Simulation summary

HSE06@PBE gives a (001)-oriented surface of Na$_{3}$SbS$_{4}$ (I$\bar{4}$3m) (t$_{film}$ = 10.7 Å) a theoretical minimum direct band gap of 3.172 eV. DFT-PBEsol predicts that ordered Mg$_{0.25}$Zn$_{0.5}$Cd$_{0.25}$O (Pm) has a conduction-band effective mass of 0.18 m_0. DFT-PBE predicts that the (010) surface of TiAl2 (Cmmm) (12.2 Å film) has a surface formation energy of 1.56 J m⁻². HSE06@PBE gives a sheet of WMoTe4 (Pmmn) (1 layer) a theoretical minimum direct band gap of 1.572 eV. When Pd (Fm-3m) is measured, the work function is 4.99 eV (Richardson value, thermionic emission). DFT-PBEsol predicts that a (001)-oriented surface of face-centered cubic Pd (t$_{film}$ = 5.9 Å) has a work function of 5.24 eV. When MoTe2 (P63/mmc) is measured, the electron affinity is 4.14 eV (film, 5.6 nm, UPS valence edge combined with the Tauc gap). DFT (LDA) predicts that a nanosheet of 3R-MoTe$_{2}$ (2-layer-thick film) (remark: doubtful) has an electron affinity χ of 4.04 eV. DFT-PBE predicts that a (110)-oriented surface of CrTiCN (P4/mmm) (t$_{film}$ = 4.2 Å) (remark: doubtful: it includes the strain energy of another functional's geometry) has a surface formation energy of 1.26 J m⁻². DFT-PBE gives a Cl-for-S substitution (site 1 of 4) in Cd$_{2}$Be$_{3}$S$_{4}$Te (Cm) (1 out of 12) a near-Fermi-level density of states (DOS, window half-width ≈ 0.4 eV) of 0.219 states/eV per atom. In experiments on In2O3 (Ia-3), the electron affinity is 4.5 eV. DFT-PBE predicts that a (0001)-oriented surface of rh-In$_{2}$O$_{3}$ (t$_{film}$ = 9.8 Å) has an electron affinity χ of 5.10 eV. GLLB-SC gives Hf$_{3}$SnC$_{4}$ (P$\bar{4}$3m) a hole eff. mass (directional harmonic avg.) of 1.197 m_0. AM05 gives a neutral La vacancy in La2PtZnGe2 (P-6m2) (24-atom cell) a near-Fermi-level density of states (DOS, window half-width ≈ 0.4 eV) of 0.617 states/eV per atom. PET-OMat-S (machine-learned potential) predicts that InGaNAs (R3m) has a mean atomic volume of 19.5 Å³/atom. SevenNet-0 (machine-learned potential) predicts that a (100)-oriented surface of Cu2Sb-type MnAlGe (P4/nmm) (t$_{film}$ = 9.6 Å) has a surface formation energy of 0.96 J m⁻². DFT-PBE predicts that a (010)-oriented surface of NiCu$_{2}$ (Immm) (t$_{film}$ = 9.0 Å) has a theoretical energy gap of 0.00 eV. DFT-PBE predicts that a (10$\bar{1}$0)-oriented surface of HfTi$_{2}$N$_{3}$ (P$\bar{3}$m1) (t$_{film}$ = 5.4 Å) has a work function of 4.11 eV. DFT (LDA) predicts that a (0001)-oriented surface of hcp Sc (P6$_{3}$/mmc) (t$_{film}$ = 10.3 Å) (remark: doubtful: it includes the strain energy of another functional's geometry) has a surface formation energy of 1.41 J m⁻².